DFT results

1. LiLu2In in Fm-3m: r2SCAN modulus of elasticity in shear 34.1 GPa, E-modulus 85 GPa
2. LiPbF3 in R-3, #148: r2SCAN+rVV10 modulus of elasticity in shear 12 GPa, E-modulus 31 GPa
3. lead bismuth oxyiodide (PbBiO2I) in Cmcm, #63: r2SCAN+rVV10 modulus of elasticity in shear 27 GPa, E-modulus 68 GPa
4. monoclinic vanadium dioxide in P2_1/c, #14: r2SCAN+U modulus of elasticity in shear 93.4 GPa, E-modulus 245 GPa
5. MnPd2 in Immm: r2SCAN modulus of elasticity in shear 52 GPa, E-modulus 140 GPa
6. Ti2CoGa8 in P4/mmm: r2SCAN modulus of elasticity in shear 47.2 GPa, E-modulus 125 GPa
7. Hf6NiSb2 in P-62m, #189: r2SCAN modulus of elasticity in shear 77.6 GPa, E-modulus 195 GPa
8. TlScS2 in P6_3/mmc, #194: r2SCAN+rVV10 modulus of elasticity in shear 33 GPa, E-modulus 84 GPa
9. Ti5Si3 in P63/mcm: r2SCAN modulus of elasticity in shear 102 GPa, E-modulus 249 GPa; vs measured: shear modulus = 96 GPa (single crystal, Hill average of elastic constants measured by resonance), Young's modulus = 234 GPa (single crystal, Hill average of elastic constants measured by resonance)
10. RbTlSe in C2/m, #12: r2SCAN+rVV10 modulus of elasticity in shear 7 GPa, E-modulus 19 GPa
11. ScGa2 in Imma, #74: PBE modulus of elasticity in shear 46.4 GPa, E-modulus 117 GPa
12. Li2Ca3Zn2As4 in P-3m1, #164: r2SCAN+rVV10 modulus of elasticity in shear 41 GPa, E-modulus 100 GPa
13. VMnOs4Ge2 in P4/mmm, #123: r2SCAN modulus of elasticity in shear 111 GPa, E-modulus 293 GPa
14. BaPd2Ag2In in Cmmm, #65: r2SCAN modulus of elasticity in shear 27 GPa, E-modulus 71 GPa
15. Hf4NiPt in P4/nbm: PBE modulus of elasticity in shear 24 GPa, E-modulus 69 GPa
16. Li3TaS4 in P6_3mc, #186: r2SCAN modulus of elasticity in shear 8 GPa, E-modulus 22 GPa
17. GdMg2Au3 in P-3m1: r2SCAN modulus of elasticity in shear 30 GPa, E-modulus 79 GPa
18. NdTcB2O8 in P-1, #2: r2SCAN+rVV10 modulus of elasticity in shear 23 GPa, E-modulus 59 GPa
19. KNaSe in Pnma, #62: r2SCAN modulus of elasticity in shear 14.6 GPa, E-modulus 36 GPa
20. TiCrC2 in P6_3/mmc, #194: r2SCAN modulus of elasticity in shear 180 GPa, E-modulus 447 GPa
21. Ni2Be12C3 in I4/mmm, #139: r2SCAN modulus of elasticity in shear 173 GPa, E-modulus 394 GPa
22. Sr2ZnO2Cl2 in I4/mmm, #139: r2SCAN+rVV10 modulus of elasticity in shear 39 GPa, E-modulus 99 GPa
23. EuMgPb in Pnma, #62: r2SCAN modulus of elasticity in shear 27 GPa, E-modulus 66 GPa
24. Mn5H2F8 in Pmn2_1, #31: r2SCAN+U modulus of elasticity in shear 29 GPa, E-modulus 79 GPa